DFT results

When AlGa₂O₆Sc (R3) is calculated with DFT (PBE), the minimum optical phonon frequency ω_min at the Γ point (imaginary modes negative) is 172.1 1/cm, the mean high-frequency relative permittivity is 4.284, the mean long-wavelength refractive index is 2.070 and the birefringence (n_e − n_o) is -0.049.
When 1T-HfS2 (P-3m1) is calculated with HSE06 hybrid DFT, the calculated minimum vertical band gap is 2.731 eV.
When SnSi5C6 (Cm) (-3.6% biaxial strain in the (001) plane) is calculated with MACE-MPA-0 (machine-learned potential), the mean atomic volume is 10.9 Å³ per atom.
We ran DFT (PBE) on simple cubic elemental bismuth (Pm3̄m) and found that its density of states N(E) averaged over approximately E_F ± 0.4 eV is 0.638 states/eV per atom and its relative energy vs. the C2/m polymorph is 3.44 meV per atom.
We ran DFT (PBE) on Al₄NiRu (I4/mmm) and found that its density of states N(E) averaged over approximately E_F ± 0.2 eV is 0.452 states/eV per atom.
When AlGaIn₂O₆ (R3) (biaxially strained by +1% in the (0001) plane) is calculated with HSE06@PBE, the calculated band-gap energy is 3.64 eV.
When ordered Cs₀.₅K₀.₅Cl (R3̄m) (biaxially strained by +1% in the (0001) plane) is calculated with GW (G₀W₀@PBE), the calculated band-gap energy is 7.64 eV.
When C15 HfCo2 (Fd-3m) (spins ferromagnetic) is calculated with DFT (PBE) (remark: doubtful), the magnetic moment per atom is 0.36 μB per atom.
We ran PBE+D3(BJ) on As₂Cl₂MoTa (Cm) (uniaxially strained by -1.2% along [001]) and found that its mean atomic volume is 18.4 Å³ per atom.
We ran HSE06@PBE on Cd₂GeO₆Sn (R3) (biaxially strained by -0.5% in the (0001) plane) and found that its calculated minimum vertical band gap is 2.128 eV.
When HgY (Pm3̄m) (biaxially strained by +2% in the (001) plane) is calculated with r2SCAN meta-GGA, the mean atomic volume is 25.9 Å³ per atom. When unstrained HgY (Pm-3m) is measured, the volume is 24.92 Å³/atom (diffraction).
We ran DFT (PBE) on Fe₄Li₅Mg₇ (R3m) and found that its magnetic moment per atom is 0.30 μB per atom.
We ran DFT-LDA on TiIn3O6 (R3) (+3.6% uniaxial strain along [11-20]) and found that its magnetic moment per atom is 0.00 μB per atom.
When ordered Hf₀.₅Zr₀.₅N (P6̄m2) is calculated with DFT (PBE), the ΔH_f is -1.71 eV/atom.
We ran HSE06@PBE on HfN₈Si₅ (Pm) (biaxially strained by +1.2% in the (001) plane) and found that its calculated band-gap energy is 4.39 eV.
When YLaCl6 (P-6) (+1% biaxial strain in the (0001) plane) is calculated with HSE03, the calculated band-gap energy is 5.22 eV.
We ran r2SCAN meta-GGA on strontium hafnium sulfide (P3m1) and found that its mean atomic volume is 23.4 Å³ per atom.
When L10 FeNi is calculated with DFT (PBEsol), the density of states N(E) averaged over approximately E_F ± 0.2 eV is 0.631 states/eV per atom, the mean carrier speed at the Fermi energy is 4.768 10⁵ m/s, the spin polarization P close to the Fermi level is -49.94 % and the maximum local spin moment is 2.677 Bohr magnetons. Measurements on Fe0.5Ni0.5 (alloy, Fm-3m) find an ordered moment of 2.6 μB (for Fe, neutron diffraction and magnetometry).
When LiNbO3-type magnesium metasilicate (biaxially strained by +1.2% in the (0001) plane) is calculated with rigid-ion Morse (force field), the mean atomic volume is 9.0 Å³ per atom. In the lab, unstrained MgSiO3 (Pbca) shows a volume of 10.39 Å³/atom (diffraction).
When LiAsO2 (P4mm) is calculated with DFT-LDA, the calculated band-gap energy is 1.23 eV.
We ran Stillinger-Weber (force field) on ordered HgS₀.₅Se₀.₅ (Cm) and found that its mean atomic volume is 26.6 Å³ per atom.
We ran DFT-LDA on CdMg₅Te₆ (C2) (uniaxially strained by +2% along [010]) and found that its mean atomic volume is 26.0 Å³ per atom.
We ran PET-OMAD-S (machine-learned potential) on TaP (I41md) (-1.5% uniaxial strain along [100]) (remark: without LO-TO splitting) and found that its highest Γ-point phonon frequency is 396 1/cm. In experiments on unstrained TaP (non-centrosymmetric body-centred tetragonal (NbAs type), I41md), the highest zone-centre phonon is 410.9 cm⁻¹ (single crystal, 300 K, polarized micro-Raman).
We ran PET-OMat-S (machine-learned potential) on PdPt₂Te₃ (Cmc2₁) (biaxially strained by +2% in the (001) plane) and found that its energy difference ΔE with respect to the unstrained lattice is 6.945 meV per atom and its mean in-plane stress (negative in compression) is 2.399 GPa.